Computed values

cubic Cu4ScMg (space group F-43m) (+2% uniaxial deformation along [111]) was studied in LAK, where its calculated VBM–CBM gap equals 0.00 eV. Within M11, trigonal Cu2YLaS4 (space group P-3m1) (under biaxial strain of +1.5% in the (11-20) plane, other dimensions fixed) is found to have a calculated VBM–CBM gap of 7.71 eV. Within SCAN+rVV10, tetragonal AuNiTi2 (space group P4mm) ((100) in-plane biaxial strain of -1.2%) is found to have a calculated VBM–CBM gap of 0.00 eV. monoclinic Cd2CaCs2Se4 (space group C2/m) (under biaxial strain of -3% in the (010) plane, other dimensions fixed) was studied in HLE17, where its calculated VBM–CBM gap equals 2.29 eV. orthorhombic SnTe (space group Cmc21) was studied in HSE06, where its calculated VBM–CBM gap equals 0.54 eV. When SnTe (Fm-3m) is measured, the band gap is 0.2 eV. tetragonal W2SO5 (space group P4mm) ((110) in-plane biaxial strain of +0.5%) was studied in r2SCAN+rVV10 (remark: doubtful: it relaxed to a cell whose proportions differ from the given one's by over 8%), where its calculated VBM–CBM gap equals 0.81 eV. Within HSE06, rhombohedral CoLaH6 (space group R-3m) is found to have a calculated VBM–CBM gap of 3.14 eV. monoclinic Ga2In2PSb3 (space group Cm) was studied in HSE06, where its calculated VBM–CBM gap equals 0.60 eV. Within revTPSS, Sc2SiTe (space group R3m) is found to have a calculated VBM–CBM gap of 0.00 eV. Within PBE0-1/3, orthorhombic Cu2SiS3 (space group Cmc21) ((001) in-plane biaxial strain of -2%) is found to have a calculated VBM–CBM gap of 3.73 eV. Experiment gives unstrained Cu2SiS3 (phase not stated) a band gap of 2.56 eV. rhombohedral LuNaS2 (space group R-3m) was studied in DD-RSH-CAM, where its calculated VBM–CBM gap equals 4.03 eV. hexagonal Ca3BAsO3 (space group P63/mmc) was studied in HSE06, where its calculated VBM–CBM gap equals 3.06 eV.